Simulation summary

Crystal	Symmetry	System	experiment	Theory	Remark	Calculated E_g [eV]
rhombohedral MgSnO3 (magnesium metastannate)	R32, #155	using the CdSnO3 cell parameters	MgSnO3 (phase not stated): optical gap = 3.38 eV (film, direct allowed, spray-deposited from 1:1 Mg:Sn solution, annealed at 500 C, Tauc plot)	PBE0@PBE	-	3.69
monoclinic AlSc3Y2N6	Cm, #8	-	-	DFT-LDA	-	0.22
cubic rubidium hexabromostannate	-	under 3 GPa	-	optB86b-vdW	-	0.79
rhombohedral ZnMgGe2O6	R3, #146	-	-	HSE06@PBE	-	5.16
reidite (zirconium silicate)	-	-	ZrSiO4 (amorphous): band gap = 6.0 eV	DFT (PBE)	-	4.17
HfMoSi4	Cmme	on the lattice of WMoSi4	-	LDA (VWN)	-	0.00
orthorhombic ReTeMoO9	Amm2, #38	using the CrTeMoO9 cell parameters	-	DFT (PBE)	-	0.00
Ca2TiRuO6	Pmm2	-	-	DFT-LDA	-	0.00
cubic RuFe	Pm-3m, #221	(001)-plane biaxial strain: -1%	-	DFT (PBE)	-	0.00
CaMgSi	Pnma	-1.5% biaxial strain in the (001) plane	unstrained CaMgSi (Pnma): band gap = 0.26 eV (photoemission)	HSE06 hybrid DFT	doubtful: the step to a band edge, which was taken from another method's bands, may not hold here	0.22
monoclinic SbP4TaO10	Pc, #7	(010)-plane biaxial strain: -0.5%	-	r2SCAN+D3(BJ)-ATM	-	1.89
GeO2	Cc	+1.5% biaxial strain in the (001) plane, other dimensions held	unstrained GeO2 (rutile, P42/mnm): band gap = 4.68 eV	mBJ	-	5.91
monoclinic SnGa2CdSb4	Cm, #8	using the CdAl2SnSb4 cell parameters	-	DFT (PBEsol)	-	0.00
orthorhombic RhRu7	Amm2, #38	applied [001]–[100] shear of +3.6%	-	DFT (PBEsol)	-	0.00
monoclinic CrZr2HfN4	C2/m, #12	using the HfZr2TiN4 cell parameters	-	r2SCAN meta-GGA	-	0.00
tetragonal ZnSn2MgO4	P4/nmm, #129	under 1 GPa	-	DFT-LDA	-	1.33
tetragonal SnBaO2	P4mm, #99	-	-	HSE06@PBE	doubtful: the k-points may have missed a band edge, or a crossing of bands	1.50
monoclinic Ga5InN6	Cm, #8	-	-	DFT-LDA	-	1.34
Ta2CN	Pmmm	-	-	SCAN	-	0.00
Pb2ZrGeO6	Amm2	-2.4% biaxial strain in the (100) plane	-	DFT (PBEsol)	-	2.05
cubic sodium bismuthide	-	-	Na3Bi (bilayer (two triple layers), (001) oriented, P63/mmc): band gap = 0.41 eV (few layers, film, 2 layers, 5 K, scanning tunnelling spectroscopy)	r2SCAN meta-GGA	-	0.27
wurtzite gallium antimonide	P63mc, #186	-	GaSb (P63mc): band gap = 0.84 eV (nanostructure, monochromated valence EELS onset)	r2SCAN meta-GGA	-	0.46
orthorhombic In4P3As	Amm2, #38	uniaxially strained by -1% along [001]	-	DFT (PBEsol)	-	0.27
Al4SeS3	P3m1	on the lattice of Ga4SeS3	-	PBE0@PBE	-	2.49